Computed values

| compound | symmetry | system | functional | computed band gap [eV] | lab value |
|---|---|---|---|---|---|
| rhombohedral ordered In1.5Ga0.5O3 | R3 | - | HSE06@PBE | 2.9 | - |
| SnSi3C4 | P3m1 | (11-20) surface, 8.0 Å film | PBE | 0.5 | - |
| NaMnH4 | Cmmm | (010) surface, 6.8 Å film | PBEsol | 0.0 | - |
| trigonal Cr2CN | P-3m1 | - | PBEsol | 0.0 | - |
| orthorhombic AgNO2 | Imm2 | - | HSE06@PBE | 2.9 | - |
| GeO2 | - | (001) film, about 7 Å thick, with Sn for the outermost Ge | r2SCAN | 0.6 | - |
| orthorhombic Ti2WNbO8 | Immm | - | r2SCAN | 0.0 | - |
| chalcopyrite CdSiAs2 | - | - | GLLB-SC | 1.3 | band gap = 1.6 eV |
| monoclinic MoWN (110) | P2/m | 4.9 Å film | PBE | 0.0 | - |
| monoclinic ordered Hg0.25Zn0.75S (010) | Cm | 9.6 Å film | PBEsol | 1.8 | - |
| monoclinic AlGaInP3 | Cm | - | HSE06@PBE | 2.2 | - |
| PdNi3Si4 | P21/m | (010) surface, 5.1 Å film | r2SCAN | 0.0 | - |
| I-WCu2S4 | - | free-standing 2D crystal, 4 layers | LDA | 1.5 | bulk WCu2S4 (I-42m): band gap = 2.1 eV (powder, diffuse reflectance) |
| triclinic Ga6InAlN8 | P1 | - | r2SCAN | 2.1 | - |
| Ga2AlPAs2 | I-4m2 | (100) surface, 5.9 Å film | HSE06@PBE | 0.9 | - |
| monoclinic MoHfGaAlO8 | Cm | - | GW (G₀W₀@PBE) | 3.5 | - |
| Ga2S3 | R-3c | (11-20) surface, 9.3 Å film | HSE06@PBE | 1.5 | bulk Ga2S3 (Cc): band gap = 3.4 eV |
| Cs2KRbS6 | Cm | (010) surface, 15.3 Å film | LDA | 1.3 | - |
| cubic B4PN3 | P-43m | - | revPBE | 1.7 | - |
| tetragonal V4TiSi3 (101) | I4/mcm | 8.5 Å film | PBE | 0.0 | - |
| chalcopyrite InAgS2 (110) | - | 4.1 Å film | HSE06@PBE | 3.0 | bulk InAgS2 (chalcopyrite, I-42d): band gap = 1.87 eV (300 K) |
| hexagonal AuPtBa2As2 (11-20) | P-6m2 | 8.8 Å film | vdW-DF-cx | 0.0 | - |
| trigonal Ti3GeO8 | P3m1 | - | WC | 3.5 | - |
| 3C-SiC (110) | - | 7.7 Å film, hydrogen-capped | HSE06@PBE | 3.0 | bulk SiC (3C, F-43m): band gap = 2.36 eV (298 K) |